Computed values

PET-OMat-S (machine-learned potential) gives monoclinic copper germanium selenide (Cc) a volume of 22.3 Å^3/atom. Experimentally, it has a volume of 21.48 Å³/atom (293 K, diffraction).
PBEsol predicts that a sheet of PbSe (+1% uniaxial strain in its plane, at right angles to a shortest lattice vector, other dimensions held) has a computed energy gap of 1.10 eV.
PET-OMAD-S (machine-learned potential) predicts that monoclinic AlGa₂In₃N₆ (Cm) (remark: without LO-TO splitting) has a highest Γ-point phonon frequency of 665 cm⁻¹.
PET-OMat-S (machine-learned potential) predicts that tetragonal Ni₃Co₄W (P4̄m2) has a ΔH_f of 0.01 eV per atom.
PBE+U gives ilmenite-type MnSnO₃ (remark: not the ground state) a largest single-site spin moment (m_max) of 4.515 Bohr magnetons.
PET-OMat-S (machine-learned potential) gives hexagonal Pt₃Ru₃Ce₂B₄ (P6/mmm) (remark: without LO-TO splitting) a highest Γ-point phonon frequency of 658 cm⁻¹.
PBEsol predicts that a 2D form of MoWTe₄ has a valence band maximum below the vacuum level of 4.85 eV.
PBEsol gives orthorhombic chromium monoboride (Cmcm) (under biaxial strain of -1.6% in the (001) plane) a volume of 7.9 Å^3/atom. Measurements on unstrained CrB (Cmcm) find a volume of 8.50 Å³/atom (diffraction).
SCAN predicts that tetragonal K₂ClBr (P4/mmm) (at 3 gigapascals) has a CBM effective mass of 0.40 m_e.
PBE predicts that tetragonal Ni₃CoSi₈ (P4/mmm) (under biaxial strain of +2% in the (001) plane) has an ε_zz (z normal to the (001) plane) of -2.289 %.
PBEsol predicts that orthorhombic Sn₂In₂Au (Aea2) ((001) in-plane biaxial strain of +4.5%, no out-of-plane cell relaxation) (remark: doubtful) has a density of electronic states g(E) within roughly 0.2 eV on either side of the Fermi level of 0.492 states/eV per atom and a total energy per atom referenced to zero strain of 32.00 meV/atom.
LDA gives trigonal ReTaSe₃Te (P3m1) a volume of 20.5 Å^3/atom.